{"formula": "SnHfSe₄", "sg": "Cmmm, #65", "xc": "DFT (PBEsol)", "remark": "doubtful: it includes the strain energy of another functional's geometry", "formation enthalpy [eV/atom]": -0.66}
{"formula": "3R-tungsten disulfide", "xc": "rVV10", "lowest zone-center optical phonon frequency (negative if imaginary) [cm-1]": 280.4}
{"formula": "AlB₂N₃", "sg": "Cmc2₁, #36", "case": "at 16 GPa", "xc": "PET-MAD-S 1.6 (machine-learned potential)", "V/N [Å³ per atom]": 6.9}
{"formula": "TaTiW2", "sg": "Pmmm", "xc": "r2SCAN meta-GGA", "mass density [g cm⁻³]": 15.05, "average nearest-neighbor distance ⟨dNN⟩ [Å]": 2.762, "lattice parameter along the a axis [Å]": 3.188, "cell length b [Å]": 4.511, "c-axis length [Å]": 4.576, "mean bond length between the Ti site and its 8 nearest neighbours [Å]": 2.775}
{"formula": "ReMoO₆", "sg": "P4/mmm, #123", "xc": "DFT-LDA", "remark": "without LO-TO splitting", "ω_max(Γ) [cm-1]": 970}
{"formula": "NaLaTi₂O₆ (sodium lanthanum titanate)", "sg": "Amm2, #38", "case": "(010)-plane biaxial strain: +2.4%", "xc": "SevenNet-0+D3(BJ) (machine-learned potential)", "V/N [Å³ per atom]": 12.1}
{"formula": "ScGaN₂", "sg": "R3̄m, #166", "xc": "DFT (PBEsol)", "lowest zone-center optical phonon frequency (negative if imaginary) [cm-1]": 109.4}
{"formula": "Sc₄In₂GaAlN₈", "sg": "Cm, #8", "case": "+3% axial strain in the [010] direction", "xc": "DFT (PBEsol)", "remark": "doubtful", "me* [m_0]": 0.44}
{"formula": "La2Zr2O7", "sg": "Fd-3m", "xc": "DFT (PBE)", "calculated E_gap [eV]": 3.97}
{"formula": "Sn2GeSiO6", "sg": "R3", "xc": "DFT (PBEsol)", "V/N [Å³ per atom]": 14.1}
{"formula": "Ga₄Al₄P₇As", "sg": "P3m1, #156", "case": "+0.5% axial strain in the [0001] direction", "xc": "DFT (PBEsol)", "me* [m_0]": 0.31}
{"formula": "cubic ScPb₂TaO₆", "xc": "r2SCAN meta-GGA", "calculated minimum vertical band gap [eV]": 3.030}
{"formula": "Ti₃CN₂", "sg": "Immm, #71", "case": "-2.4% biaxial strain in (001), no Poisson relaxation", "xc": "GFN1-xTB (tight binding)", "strain energy [meV per atom]": 20.10, "average in-plane stress (tensile positive) [GPa]": -15.51}
{"formula": "InBN₂", "sg": "R3m, #160", "xc": "DFT (PBE)", "remark": "doubtful", "ε(0)": 76.1}
{"formula": "Zr₃MoSi₄", "sg": "Pm, #6", "xc": "DFT (PBE)", "formation enthalpy [eV/atom]": -0.73}
{"formula": "chalcopyrite copper gallium diselenide", "sg": "I4̄2d, #122", "case": "at 1 GPa", "xc": "r2SCAN meta-GGA", "remark": "without LO-TO splitting", "ω_max(Γ) [cm-1]": 250, "expt.": "CuGaSe2 (I-42d) at ambient pressure: highest zone-centre phonon = 257 cm⁻¹ (polarised infrared reflectivity)"}
{"formula": "Cu2AuSn", "sg": "Fm-3m", "xc": "DFT-LDA", "remark": "doubtful: it includes the strain energy of another functional's geometry", "formation enthalpy [eV/atom]": 0.04}
{"formula": "Sb2SSeTe", "case": "sheet, +3% biaxial strain in its plane", "xc": "DFT (PBE)", "remark": "without LO-TO splitting", "ω_max(Γ) [cm-1]": 214}
{"formula": "Fe2MnNi2", "sg": "I4mm", "xc": "PET-OMat-S (machine-learned potential)", "remark": "without LO-TO splitting", "ω_max(Γ) [cm-1]": 269}
{"formula": "Cd₄HgSSe₄", "sg": "R3m, #160", "case": "at 2 GPa", "xc": "Stillinger-Weber (force field)", "V/N [Å³ per atom]": 26.3}
{"formula": "cristobalite-like boron phosphate", "case": "+1.6% biaxial strain in (001), no Poisson relaxation", "xc": "MACE-MPA-0+D3(BJ) (machine-learned potential)", "strain energy [meV per atom]": 1.622, "average in-plane stress (tensile positive) [GPa]": 1.500}
{"formula": "cubic perovskite KNiF3", "sg": "Pm-3m", "xc": "LDA+U", "remark": "not the ground state; without LO-TO splitting", "ω_max(Γ) [cm-1]": 493, "expt.": "highest zone-centre phonon = 458 cm⁻¹ (cubic perovskite, highest of three infrared-active f1u modes, infrared absorption)"}
{"formula": "TlInAsBr", "sg": "Fmmm, #69", "case": "(001)-plane biaxial strain: -1.5%", "xc": "PET-MAD-S 1.6 (machine-learned potential)", "V/N [Å³ per atom]": 29.1}
{"formula": "HfZr₂TiN₄", "sg": "P2/m, #10", "case": "(001)-plane biaxial strain: +3.6%", "xc": "DFT (PBEsol)", "V/N [Å³ per atom]": 11.6}
{"formula": "MoCr₃", "sg": "Cmmm, #65", "case": "uniaxial ε_[010] = +3%, ε⊥ = 0", "xc": "DFT (PBEsol)", "D(E) averaged from about 0.2 eV below to about 0.2 eV above EF [states/eV per atom]": 0.792, "mean Fermi velocity ⟨vF⟩ [10⁵ m/s]": 4.593, "strain energy [meV per atom]": 14.50, "uniaxial tensile stress (negative in compression) [GPa]": 12.22}
{"formula": "MnGa₄", "sg": "Im3̄m, #229", "case": "(001)-plane biaxial strain: +2.4%", "xc": "DFT (PBEsol)", "remark": "doubtful", "strain energy [meV per atom]": 11.80}
{"formula": "HgMnSe2", "sg": "R3m", "xc": "PW91", "V/N [Å³ per atom]": 28.0}
{"formula": "Mg5Hg3", "sg": "P63/mcm", "xc": "DFT (PBE)", "V/N [Å³ per atom]": 22.2, "expt.": "volume = 21.90 Å³/atom (diffraction)"}
{"formula": "TiNbV₂N₄", "sg": "P3m1, #156", "case": "(0001)-plane biaxial strain: -3%", "xc": "DFT (PBE)", "calculated E_gap [eV]": 0.00}
{"formula": "Cd₃MgSe₄", "sg": "R3̄m, #166", "xc": "PET-OMat-S (machine-learned potential)", "formation enthalpy [eV/atom]": -0.66}
{"formula": "Ti2TaNbN4", "sg": "P2/m", "xc": "DFT (PBEsol)", "calculated E_gap [eV]": 0.00}
{"formula": "Se (selenium)", "sg": "P3₁21, #152", "case": "(0001)-plane biaxial strain: -2%", "xc": "vdW-DF2", "strain energy [meV per atom]": 1.964, "average in-plane stress (tensile positive) [GPa]": -0.524}